- AgCuAl4 in Cmmm, No. 65: DFT-PBEsol calculated band gap 0.00 eV
- GeSi2O6 in C2, No. 5, +3% shear strain between [100] and [010]: HSE06@PBE calculated band gap 6.48 eV
- Pb3WS6 in Fm-3m, No. 225, on the lattice of Ba3WS6: revPBE calculated band gap 0.00 eV
- BaSrNb2O6 in R-3m, No. 166, on the lattice of BaSrTi2O6: HSE03 calculated band gap 0.00 eV
- V2CGe in P63/mmc, No. 194: DFT-PBEsol calculated band gap 0.00 eV; vs observed: band gap = 0 eV (MAX phase, a metal, no gap)
- Ag2VNbO6 in R3, No. 146, on the lattice of Ag2TaNbO6: optB88-vdW calculated band gap 1.70 eV
- Ga3AlP3As in Cm, No. 8, +2.4% biaxial strain in the (001) plane, other dimensions held: PBE+D4 calculated band gap 1.08 eV
- AlIn5N6 in P31m, No. 157: DFT-PBE calculated band gap 0.19 eV
- AgInBi in Imm2, No. 44, +2% uniaxial strain along [010], other dimensions held: WC calculated band gap 0.00 eV
- AlInN2 in Cm, -0.75% biaxial strain in the (001) plane: r2SCAN+D3(BJ) calculated band gap 1.62 eV; vs observed: Al0.5In0.5N (alloy, wurtzite, P63mc): optical gap = 2.56 eV (film, sputtered on sapphire, degenerate n-type 10^20-10^21 cm-3, Burstein-Moss shifted)
- Cd3SeTe2 in I-4m2, No. 119, -0.8% biaxial strain in the (001) plane: PBE0@PBE (remark: doubtful: the k-mesh, or the interpolation on it, may be too coarse) calculated band gap 1.99 eV
- Na2O in Pn-3m: HSEsol calculated band gap 1.80 eV
- CsCaI2Br in Pmmm, -2% biaxial strain in the (001) plane: HSE06@PBE calculated band gap 4.87 eV
- CdZnSSe in Pmm2, No. 25, at 1 GPa: PBE+D3(BJ) calculated band gap 0.98 eV; vs observed: Cd0.5Zn0.5S0.5Se0.5 (wurtzite, P63mc): band gap = 2.43 eV (film, 300 K, optical transmission)
- PbSrTi2O6 in P4/mmm, at 20 GPa: revTPSS calculated band gap 1.41 eV; vs observed: Pb0.5Sr0.5TiO3 (alloy): optical gap = 3.55 eV (film)
- CeNiSn in Pnma, No. 62, started as Pnma: DFT-PBEsol calculated band gap 0.00 eV
- CuPt-ordered InP0.5As0.5 in R3m, No. 160, +2% biaxial strain in the (0001) plane: DFT-HSE06 (remark: doubtful: the step to a band edge, which was taken from another method's bands, may not hold here) calculated band gap 0.57 eV
- LaYAl2O6 in I-42m: DFT-PBEsol calculated band gap 3.62 eV
- ordered Hf0.75Ti0.25N in I4/mmm, No. 139, +2.4% biaxial strain in the (001) plane: optB88-vdW calculated band gap 0.00 eV
- 4H-SiC in P63mc, +2.4% biaxial strain in the (0001) plane, other dimensions held: HSE06@PBE calculated band gap 3.05 eV; vs observed: unstrained SiC (4H, P63mc): band gap = 3.26 eV (below 5 K)
- anti-K2NiF4-type Sr4Sb2O: r2SCANh calculated band gap 1.82 eV
- 4H diamond (C) in P63/mmc, No. 194: DFT-HSE06 calculated band gap 6.29 eV; vs observed: C (diamond, Fd-3m): band gap = 5.4 eV (0 K)
- columbite TiO2, -1.5% uniaxial strain along [001]: DFT (LDA) calculated band gap 2.70 eV; vs observed: TiO2 (Pbcn): optical gap = 3.18 eV (nanostructure, roughly, taken as an indirect gap, at an unstated temperature, by EELS and diffuse reflectance, on a nanocrystalline powder)
- ZrC in P63mc: DFT-PBEsol calculated band gap 0.00 eV